Computed values

Compound & Symmetry & Case & Method & Remark & Formation energy from the elements [eV atom⁻¹] & measured \\
\hline
AlAsIn$_3$Sb$_3$ & R3m, No. 160 & - & PBEsol & - & -0.10 & - \\
TaW$_4$Y & F$\bar{4}$3m, No. 216 & - & MACE-MPA-0 (machine-learned potential) & - & 0.10 & - \\
AgAu3Hg4Te4I4 & Pm & - & PET-OMAD-S (machine-learned potential) & - & -0.14 & - \\
Nb$_2$PdS$_3$Se$_3$ & - & 2D sheet & PW91 & doubtful: it includes the strain energy of another functional's geometry & -0.76 & - \\
S$_5$Se$_3$Sn$_2$Ti$_2$ & Pm, No. 6 & - & PET-OMAD-S (machine-learned potential) & doubtful: it includes the strain energy of another functional's geometry & -0.78 & - \\
lanthanum nickel carbide & Amm2, No. 38 & - & MACE-MPA-0 (machine-learned potential) & - & -0.33 & - \\
Ge$_2$NbSi$_2$W & Cm, No. 8 & - & PBE & doubtful: it includes the strain energy of another functional's geometry & -0.23 & - \\
sodium thioantimonate & I$\bar{4}$3m, No. 217 & - & SevenNet-l3i5 (machine-learned potential) & - & -0.77 & - \\
IrPdSi$_2$ & Pmn2$_1$, No. 31 & - & PBE & - & -0.59 & - \\
FeB-type zirconium monosilicide & - & - & LDA & doubtful: it includes the strain energy of another functional's geometry & -1.01 & formation enthalpy -37 kcal/mol (FeB type, 298 K) \\
As$_2$In$_3$P & Imm2, No. 44 & - & SCAN & doubtful: it includes the strain energy of another functional's geometry & -0.32 & - \\
marcasite-type osmium diantimonide & - & - & SevenNet-0 (machine-learned potential) & - & -0.03 & formation enthalpy -22.2 kJ/mol (powder, high-temperature direct synthesis calorimetry) \\
PtSiTi & Pnma, No. 62 & - & LDA & doubtful: it includes the strain energy of another functional's geometry & -1.07 & - \\
Sn2S3Se & Pm & - & PBE+D3(BJ) & - & -0.49 & - \\
MgSn3O4 & Amm2 & - & PBEsol+D3 & - & -1.62 & - \\
Pb$_6$SSe$_3$Te$_2$ & Cm, No. 8 & - & PET-OMAD-S (machine-learned potential) & - & -0.42 & - \\
Al$_4$TaTi & Amm2, No. 38 & - & PBEsol & doubtful: it includes the strain energy of another functional's geometry & -0.33 & - \\
Ge$_2$Si$_4$Ta$_2$Ti & C222, No. 21 & - & SevenNet-l3i5 (machine-learned potential) & - & -0.43 & - \\
L12 FeNi$_3$ & Pm$\bar{3}$m, No. 221 & - & LDA & doubtful: it includes the strain energy of another functional's geometry & -0.02 & - \\
Al$_3$FeLa$_4$O$_{12}$ & Im$\bar{3}$m, No. 229 & - & PBE & - & -3.05 & - \\
Nb3Mo3Al2 & Pmm2 & - & MACE-MPA-0 (machine-learned potential) & - & -0.22 & - \\
NiSe & P4/nmm & sheet, 1 layer & PBE+D3(BJ) & doubtful & -0.05 & - \\
N$_8$Pb$_3$Si$_3$ & C2, No. 5 & - & SCAN & doubtful: it includes the strain energy of another functional's geometry & 0.03 & - \\
K$_5$NaO$_8$Sb$_2$ & P2, No. 3 & - & PBEsol & - & -1.64 & - \\
RhRu$_5$ & C2/m, No. 12 & - & r2SCAN & doubtful: it includes the strain energy of another functional's geometry & 0.09 & - \\
O$_7$Sb$_2$Sn$_2$ & Fd$\bar{3}$m, No. 227 & - & revPBE+D3(BJ) & doubtful: it includes the strain energy of another functional's geometry & -1.37 & - \\
tantalum monoboride & Fm$\bar{3}$m, No. 225 & - & PBEsol & doubtful: it includes the strain energy of another functional's geometry & -0.67 & - \\
Sc3AlN4 & Pm-3m & - & r2SCAN & - & -1.90 & - \\
N$_4$Si$_2$Zr & Pm, No. 6 & - & PBEsol & - & -1.14 & - \\
Ba$_2$Ca$_2$O$_8$RuTi & Amm2, No. 38 & - & SevenNet-l3i5 (machine-learned potential) & - & -2.48 & - \\
Pt$_2$S$_3$Se$_3$Sn & Cm, No. 8 & - & MACE-MPA-0+D3(BJ) (machine-learned potential) & - & -0.43 & - \\
AlGa$_3$In$_2$N$_6$ & Cm, No. 8 & - & SevenNet-l3i5 (machine-learned potential) & - & -0.44 & - \\